At the r2SCAN level, spinel MnCr2S4 [Fd-3m, No. 227] shows a longitudinal sound speed c_l of 6.13 km s⁻¹, a transverse sound velocity of 3.18 km s⁻¹ and a Debye temperature (Θ_D) of 399 K.
According to rev-vdW-DF2, C15 HfV2 [Fd-3m] has an elastic tensor component C33 of 158 GPa, an elastic tensor component C44 of 2.2 GPa and an elastic tensor component C66 of 2.2 GPa. Experimentally, HfV2 (Fd-3m) has a C44 of 17 GPa (Laves C15, 200 K).
According to PBE0, EuMnO3 [Pnma] has a calculated band-gap energy of 2.61 eV.
According to revPBE, Nb [Im-3m, No. 229] has a V/N of 18.3 Å³/atom. As measured, it has a volume of 18.07 Å³/atom (diffraction).
According to MS2, ferroelectric LiTaO3 [R3c, No. 161] has a calculated band-gap energy of 4.11 eV. As measured, it has a band gap of 4.7 eV.
At the optB86b-vdW level, H-phase Ti2AlN shows a G_iso of 121 GPa, an orientation-averaged Young's modulus of 291 GPa, an isotropic Poisson ratio ν of 0.199, an elastic tensor component C11 of 319 GPa, an elastic tensor component C12 of 70.9 GPa and an elastic tensor component C13 of 94.3 GPa. As measured, it has a shear modulus of 112 GPa (ultrasonic pulse echo), a Young's modulus of 285 GPa (211 MAX phase) and a Poisson's ratio of 0.18 (MAX phase, hexagonal).
At the r2SCAN level, chalcopyrite CdGeAs2 shows an elastic tensor component C33 of 81.0 GPa and an elastic tensor component C44 of 42.1 GPa. In the lab, it shows a C33 of 83.4 GPa (chalcopyrite, single crystal, 290 K, ultrasonic wave velocity) and a C44 of 42.1 GPa (tetragonal, single crystal, 298 K).
According to HSE06+D3, NaNO2 [Imm2, No. 44] has a G_iso of 13.6 GPa, an orientation-averaged Young's modulus of 35.6 GPa, an isotropic Poisson ratio ν of 0.311, an elastic tensor component C11 of 38.7 GPa, an elastic tensor component C12 of 25.1 GPa and an elastic tensor component C13 of 12.0 GPa.
According to r2SCAN+rVV10, rock-salt BaS [Fm-3m, No. 225] has a cohesive energy (E_c) of 5.10 eV/atom. In experiments on BaS (Fm-3m), the cohesive energy is 918 kJ/mol (heats of formation).
At the AM05 level, filled skutterudite PrFe4P12 shows a G_iso of 127 GPa, an orientation-averaged Young's modulus of 308 GPa, an isotropic Poisson ratio ν of 0.210, an elastic tensor component C11 of 359 GPa, an elastic tensor component C12 of 85.2 GPa and an elastic tensor component C13 of 85.2 GPa.
According to HSE06+D3, chalcopyrite AgGaTe2 has a V/N of 29.3 Å³/atom. Experiment gives it a volume of 29.51 Å³/atom (diffraction).
At the rev-vdW-DF2 level, perovskite KNiF3 [Pm-3m] shows a V/N of 12.9 Å³/atom.
At the PET-OMat (a learned potential that was trained on PBE), at its own relaxed structure and not DFT's level, ZrI3 [Pmmn, No. 59] (remark: in space group P6_3/mcm) shows a V/N of 51.2 Å³/atom. In the lab, ZrI3 (P63/mcm) shows a volume of 37.78 Å³/atom (diffraction).
According to PBEsol, wurtz-stannite AgCd2GaS4 has an a-axis lattice constant of 8.065 Å, a b-axis lattice constant of 6.882 Å and a c-axis lattice parameter of 6.575 Å. In experiments on it, a = 8.139, b = 6.939, c = 6.601 Å (293 K, diffraction, on the paper's own axes).
According to HSEsol, thortveitite-type Mn2P2O7 has an ε_∞ of 2.94.
At the PET-OMat (a learned potential that was trained on PBE), at its own relaxed structure and not DFT's level, CsCl-type LuPd [Pm-3m] shows an E_f of -0.97 eV/atom.
At the r2SCANh level, orthorhombic ZnGeN2 (using the r²SCAN-relaxed structure) shows a calculated band-gap energy of 3.06 eV. As measured, it has a band gap of 3.42 eV (powder).
At the HSE06+D3 level, face-centered cubic Ir shows a G_iso of 291 GPa, an orientation-averaged Young's modulus of 715 GPa, an isotropic Poisson ratio ν of 0.228, an elastic tensor component C11 of 741 GPa, an elastic tensor component C12 of 288 GPa and an elastic tensor component C13 of 288 GPa. In experiments on it, the shear modulus is 210 GPa (fcc), the Young's modulus is 527 GPa (dynamic), the Poisson's ratio is 0.26 (fcc, 293 K), the C11 is 580 GPa (single crystal, 300 K) and the C12 is 242 GPa (single crystal, 300 K).
At the PBE+D3 level, L21 Ni2VGa shows an E_f of -0.31 eV/atom.
At the LDA level, CrB-type ZrPt shows an a-axis lattice constant of 3.380 Å, a b-axis lattice constant of 10.234 Å and a c-axis lattice parameter of 4.236 Å.
According to RPBE, B1 RbCl (remark: of the electrons alone, at long wavelengths) has a real part of the refractive index of 1.46 and a n_max − n_min of 0.000. When it is measured, the refractive index is 1.494 (at 589 nm).
According to r2SCAN+D3, Fe3P [I-4, No. 82] has a V/N of 11.2 Å³/atom.
At the PBEsol level, B2 RhGa [Pm-3m, No. 221] shows an a-axis lattice constant of 2.994 Å. As measured, it has a = 3.01 Å (CsCl type).
At the PBE level, ZnB12O14(OH)10 [P21/c] shows a V/N of 9.3 Å³/atom. In experiments on it, the volume is 8.94 Å³/atom (296 K, diffraction).
At the rev-vdW-DF2 level, zinc-blende GaP [F-43m] shows a G_iso of 51.1 GPa, an orientation-averaged Young's modulus of 126 GPa, an isotropic Poisson ratio ν of 0.232, an elastic tensor component C11 of 126 GPa, an elastic tensor component C12 of 54.4 GPa and an elastic tensor component C13 of 54.4 GPa. Experimentally, GaP (F-43m) has a shear modulus of 55.3 GPa (isotropic average of measured elastic constants), a Young's modulus of 140 GPa, a Poisson's ratio of 0.31 (single crystal), a C11 of 141.2 GPa (zincblende, single crystal, 300 K, n-type, 1-8e16 cm-3) and a C12 of 62.53 GPa (zincblende, single crystal, 300 K, n-type, 1-8e16 cm-3).
According to DD-RSH-CAM with spin-orbit coupling, Tl3VS4 [I-43m] (on the r2SCAN+rVV10 structure) has a calculated band-gap energy of 2.83 eV. In experiments on it, the optical gap is 1.8 eV (optical transmittance edge).
According to AM05, Rb2Zn3(SeO3)4 [P21/c] has an a-axis lattice constant of 14.170 Å, a b-axis lattice constant of 7.333 Å, a c-axis lattice parameter of 15.140 Å and a β angle of 95.38 deg.
According to rev-vdW-DF2, La2O2(SO4) [C2/c, No. 15] has an a-axis lattice constant of 14.377 Å, a b-axis lattice constant of 4.283 Å, a c-axis lattice parameter of 8.378 Å and a β angle of 107.07 deg. In experiments on it, a = 14.349, b = 4.285, c = 8.386 Å (powder, neutron and X-ray diffraction, on the paper's own axes).
At the r2SCAN+D3 level, cubic perovskite CsCaCl3 shows an E_f of -2.69 eV/atom.
According to MS2, antiperovskite Fe4N has a magnetic moment of 2.08 Bohr magnetons per atom. As measured, it has a saturation moment per atom of 1.772 μB (powder, magnetization).
At the PBE0 level, tetragonal Fe2B [I4/mcm, No. 140] shows a Fe spin moment of 2.75 Bohr magnetons. In experiments on it, the ordered moment is 1.9 μB (tetragonal CuAl2-type, for Fe).
According to optB86b-vdW, Sn2P2Se6 [P21/c, No. 14] has a calculated smallest direct band-gap energy E_g,dir of 1.41 eV. In experiments on it, the band gap is 1.73 eV (single crystal).